Computed values

With r2SCAN+SOC, we obtain for Ti6Nb2VZn3 (space group Cmmm) (-2.4% biaxial strain in the (001) plane) a volume of 15.8 Å³/atom. Calculations on InAlO3 (space group R3m) with LAK yield a volume of 11.1 Å³/atom. With GFN1-xTB (tight binding), we obtain for 8H-carborundum (space group P63mc) (at 7.5 gigapascals) a volume of 10.9 Å³/atom. In the lab, SiC (8-layer polytype, P63mc) at ambient pressure shows a volume of 10.34 Å³/atom (diffraction). Calculations on AuNi5 (space group Cmmm) with PBEsol yield a volume of 11.5 Å³/atom. Calculations on AgSn2 (space group Fm-3m) (+1.6% (111) biaxial strain) with PBEsol+D3(BJ) yield a volume of 23.7 Å³/atom. With BEEF-vdW, we obtain for HfIn2 (space group P4/mmm) a volume of 24.4 Å³/atom. Calculations on L12 Pt3Ag (space group Pm-3m) (-0.8% uniaxial strain along [001]) with r²SCAN yield a volume of 15.6 Å³/atom. Experimentally, unstrained Pt3Ag (Pm-3m) has a volume of 14.83 Å³/atom (diffraction). With PET-OMat-S (machine-learned potential), we obtain for Cu2HfSc (space group I4/mmm) a volume of 17.0 Å³/atom. With LDA, we obtain for α-AuTi a volume of 16.0 Å³/atom. Experimentally, AuTi (Pm-3m) has a volume of 17.23 Å³/atom (diffraction). With r²SCAN, we obtain for AsB2Sb (space group P-4m2) a volume of 15.9 Å³/atom. Calculations on As2B3GaSb2 (space group Cm) (+1% [010] uniaxial strain) with PET-OMAD-S (machine-learned potential) yield a volume of 17.8 Å³/atom. Calculations on B7N4Sb3 (space group I-4m2) with PBEsol yield a volume of 10.8 Å³/atom. Calculations on Ag2NiO4Pt (space group P2/m) (-3% [010] uniaxial strain) with r²SCAN yield a volume of 12.6 Å³/atom. Calculations on Al2CuPt3 (space group P3m1) with PBEsol yield a volume of 14.5 Å³/atom. Calculations on BeSSeTeZn2 (space group Cm) with r²SCAN yield a volume of 21.6 Å³/atom. With PBEsol, we obtain for AlMg4Pd (space group I422) a volume of 19.4 Å³/atom. With r²SCAN, we obtain for Cl4Cs2I2Sn (space group I4/mmm) a volume of 36.8 Å³/atom. With PBEsol, we obtain for MgN6 (space group Fddd) (remark: doubtful: two programs disagree under PBEsol) a volume of 18.3 Å³/atom. Calculations on BaMgMoO6Sr (space group F-43m) (at 20 gigapascals) with AM05 yield a volume of 11.3 Å³/atom. With HSE06, we obtain for Ag3TlBi2O6 (space group C2/m) a volume of 17.7 Å³/atom. With PET-OMat-S (machine-learned potential), we obtain for La2PtZnN (space group P4/mmm) a volume of 21.0 Å³/atom. With r²SCAN, we obtain for CaCuPd (space group Imma) a volume of 17.7 Å³/atom. Calculations on Ga5P2Sb3 (space group R3m) with PBE0-1/3 yield a volume of 25.1 Å³/atom. With rigid-ion Morse (force field), we obtain for MgO3Zn2 (space group P3m1) (+2% (0001) biaxial strain) a volume of 12.1 Å³/atom.